Calculated properties

In experiments on HfO2 (phase not stated), the band gap is 5.8 eV (approximate value). According to DFT-HSE06, tetragonal hafnium oxide has a calculated electronic band gap of 6.4 eV.

At the DFT-r2SCAN level, Zr6CN5 (P-3m1) shows a calculated electronic band gap of 0.0 eV.

At the PBE0 level, ordered Mg₀.₅Zn₀.₅Se (P3m1, #156) (under 1.5 GPa pressure) shows a calculated electronic band gap of 3.5 eV.

Experiment gives unstrained SnO2 (rutile, P42/mnm) a band gap of 3.59 eV (direct forbidden). According to r²SCAN+rVV10, rutile tin dioxide (shear strain of +1.5% between the [100] and [001] directions) has a calculated electronic band gap of 1.8 eV.

According to HSE06+D3(BJ), sulfur dioxide (P2₁2₁2₁, #19) (under 8 GPa pressure) has a calculated electronic band gap of 3.4 eV.

According to DFT-PBEsol, yttrium fluorosulfide (Pnma, #62) ((001) biaxial strain, ε = -1%) has a calculated electronic band gap of 3.0 eV.

Experiment gives GaP (wurtzite, P63mc) a band gap of 2.13 eV (nanostructure, 4 K). At the DFT-HSE06 level, wurtzite GaP (P63mc) (+1.5% biaxial strain in the (10-10) plane, other dimensions held) shows a calculated electronic band gap of 2.1 eV.

At the HISS+SOC level, Ta₂NbCN₂ (Ama2, #40) (keeping the Ta₂VCN₂ lattice) shows a calculated electronic band gap of 0.0 eV.

According to DFT-HSE06, CsZn₂BO₃Cl₂ (R32, #155) has a calculated electronic band gap of 5.6 eV.

At the revM06 level, CaSiTeO₆ (P-6c2, #188) shows a calculated electronic band gap of 7.5 eV.

At the DFT-r2SCAN level, V₂Cr₃ (I4/mmm, #139) ((110) biaxial strain, ε = -0.5%) shows a calculated electronic band gap of 0.0 eV.

Experimentally, PbO (Pbcm) has a band gap of 2.7 eV (orthorhombic, indirect). At the DFT-HSE06 level, beta-lead(II) oxide shows a calculated electronic band gap of 3.0 eV.